Computed values

Sc7O8 (space group #225) / DFT-r2SCAN / bulk modulus: 170 GPa
NaCa2Ga2N2F (space group #63) / DFT-r2SCAN / bulk modulus: 71 GPa
ScTa2N3 (space group #194) / DFT-r2SCAN / bulk modulus: 314 GPa
FeZn3 (space group P63/mmc) / DFT-r2SCAN / bulk modulus: 113 GPa
Tm2O2(O2) (space group #12) / DFT-r2SCAN / bulk modulus: 174 GPa
LuB3C (space group P4/mbm) / DFT-r2SCAN / bulk modulus: 211 GPa
Nb6SnBi (space group #200) / DFT-r2SCAN / bulk modulus: 169 GPa
V2P2O7 (space group #12) / r²SCAN+U / bulk modulus: 135 GPa
Ti6Sn7O26 (space group #4) / DFT-r2SCAN / bulk modulus: 187 GPa
MoTeO6 (space group #148) / DFT-r2SCAN / bulk modulus: 78 GPa
InPb2 (space group #164) / DFT-r2SCAN / bulk modulus: 43 GPa
CoPtO3 (space group #148) / r²SCAN+U / bulk modulus: 191 GPa
Ru3Rh (space group R-3m) / DFT-r2SCAN / bulk modulus: 321 GPa
CoSe (space group F-43m) / DFT-r2SCAN / bulk modulus: 61 GPa
RhTe2 (space group P-3m1) / DFT (LDA) / bulk modulus: 72 GPa
C40 TaSi2 (space group P6222) / r²SCAN+rVV10 / bulk modulus: 199 GPa; vs experimental value: bulk modulus 192.5 GPa (295 K, resonant ultrasound spectroscopy)
inverse spinel nickel aluminate (space group #74) / r²SCAN+U+rVV10 / bulk modulus: 230 GPa
Ga3AsS3 (space group #186) / r²SCAN+rVV10 / bulk modulus: 53 GPa
Co4Ni8Ga (space group #12) / DFT-r2SCAN / bulk modulus: 212 GPa
CsKSb (space group #166) / DFT-r2SCAN / bulk modulus: 14 GPa
CrTiSbO6 (space group #13) / r²SCAN+U / bulk modulus: 235 GPa
AuS (gold monosulfide) (space group #66) / DFT-r2SCAN / bulk modulus: 14 GPa
Tl2SeO3 (thallium selenite) (space group #147) / r²SCAN+rVV10 / bulk modulus: 36 GPa
CsCuO (space group #141) / DFT-r2SCAN / bulk modulus: 26 GPa
Ru3Sn4Sb3 (space group #229) / r²SCAN+rVV10 / bulk modulus: 132 GPa
PaC (space group Fm-3m) / DFT-r2SCAN / bulk modulus: 180 GPa
TiO2 (titanium dioxide) (space group #12) / DFT-r2SCAN / bulk modulus: 139 GPa; vs experimental value: TiO2 (rutile, P42/mnm): bulk modulus 216 GPa (298 K)
ordered In0.8Ga0.2 (space group #87) / r²SCAN+rVV10 / bulk modulus: 47 GPa
Zr4CoNi (space group #97) / DFT-PBEsol / bulk modulus: 131 GPa
MnTi2O6 (space group #136) / r²SCAN+U / bulk modulus: 236 GPa
alpha-NbO2 (space group I41/a) / DFT-r2SCAN / bulk modulus: 237 GPa; vs experimental value: bulk modulus 236 GPa (distorted rutile (alpha), single crystal, ultrasonic measurements)
LiMg2NTe (space group P4/mmm) / DFT-r2SCAN / bulk modulus: 73 GPa